Calculated properties

## Ti4TaMo3Al2 (space group #99)
DFT (PBEsol) results
volume per atom: 15.8 A^3/atom

## HfSnS4 (space group #156), +3% uniaxial strain along [1-100]
r2SCAN+D3(BJ) results
volume per atom: 23.2 A^3/atom

## Pt9CdIn2 (space group #164)
DFT-LDA results
volume per atom: 15.6 A^3/atom

## Ta4SiC2As (space group #187)
rev-vdW-DF2 results
volume per atom: 14.0 A^3/atom

## Al7P4As3 (space group #160)
GFN1-xTB (tight binding) results
volume per atom: 21.5 A^3/atom

## RuIr4 (space group R-3m)
hybrid DFT (HSE06) results
volume per atom: 13.8 A^3/atom

## kesterite Cu2ZnSnSe4 (space group I-4)
DFT (r2SCAN) results
volume per atom: 23.1 A^3/atom
observed: Cu2ZnSnSe4 (I-42m): volume 22.93 Å³/atom (diffraction)

## LaAlF6 (space group Fm-3m)
BEEF-vdW results
volume per atom: 18.4 A^3/atom

## Ti2Ge5C7 (space group #160)
GFN1-xTB (tight binding) results
volume per atom: 12.2 A^3/atom

## MgZn3Hg2O6 (space group #6)
SevenNet-l3i5+D3(BJ) (machine-learned potential) results
volume per atom: 12.2 A^3/atom

## B2PAs (space group #115)
r2SCAN+D3(BJ) results
volume per atom: 12.5 A^3/atom

## Rh2Ni2Mg3In (space group Fmmm), +3% biaxial strain in the (100) plane
HSE03 results
volume per atom: 15.2 A^3/atom

## AgAlO2 (space group #194)
DFT (r2SCAN) results
volume per atom: 11.0 A^3/atom
observed: volume 11.09 Å³/atom (diffraction)

## TiSnPtSe6 (space group #156)
r2SCAN+D3(BJ) results
volume per atom: 23.3 A^3/atom

## Sc2InBN4 (space group #160)
DFT (r2SCAN) results
volume per atom: 10.2 A^3/atom

## InGa2N2Sb (space group #8)
hybrid DFT (HSE06) results
volume per atom: 19.3 A^3/atom

## YAu2Si2 (space group #139)
vdW-DF3-opt2 results
volume per atom: 18.4 A^3/atom

## YbRu2Si2 (space group #139)
r2SCAN-L results
volume per atom: 16.6 A^3/atom

## Mg2La3Sn (space group #65)
DFT (r2SCAN) results
volume per atom: 31.2 A^3/atom

## ordered Mg0.25Zn0.75O (space group #215), -1.5% uniaxial strain along [001]
DFT (PBEsol) results
volume per atom: 11.8 A^3/atom

## BeZnTe2 (space group #115)
WC results
volume per atom: 24.8 A^3/atom

## ordered MoAs0.4P0.6 (space group #187)
N12 results
volume per atom: 14.5 A^3/atom

## KHI2 (space group #140), +3% biaxial strain in the (001) plane
hybrid DFT (HSE06) results
volume per atom: 37.6 A^3/atom

## Cd3HgZn2TeSe5 (space group #8)
PET-OMat-S (machine-learned potential) results
volume per atom: 28.9 A^3/atom

## CdPbSeTe (space group P3m1)
DFT-LDA results
volume per atom: 34.5 A^3/atom

## VMo (space group Pm-3m)
DFT (r2SCAN) results
volume per atom: 14.3 A^3/atom

## ordered Mg0.5Zn0.5RbF3 (space group #225)
DFT-LDA results
volume per atom: 12.8 A^3/atom

## Zr2PdSb3 (space group #115)
DFT (r2SCAN) results
volume per atom: 22.5 A^3/atom

## Sc6GaN7 (space group #71)
DFT (r2SCAN) results
volume per atom: 11.1 A^3/atom

## B6N5As (space group Pmm2)
DFT (r2SCAN) results
volume per atom: 7.0 A^3/atom

## Ti2Ni2Pd (space group C2/m)
DFT (r2SCAN) results
remark: doubtful: it relaxed to a cell whose proportions differ from the given one's by over 8%
volume per atom: 13.5 A^3/atom

## KTlSeS (space group #46), +0.75% uniaxial strain along [010]
MS-PBEl results
volume per atom: 30.2 A^3/atom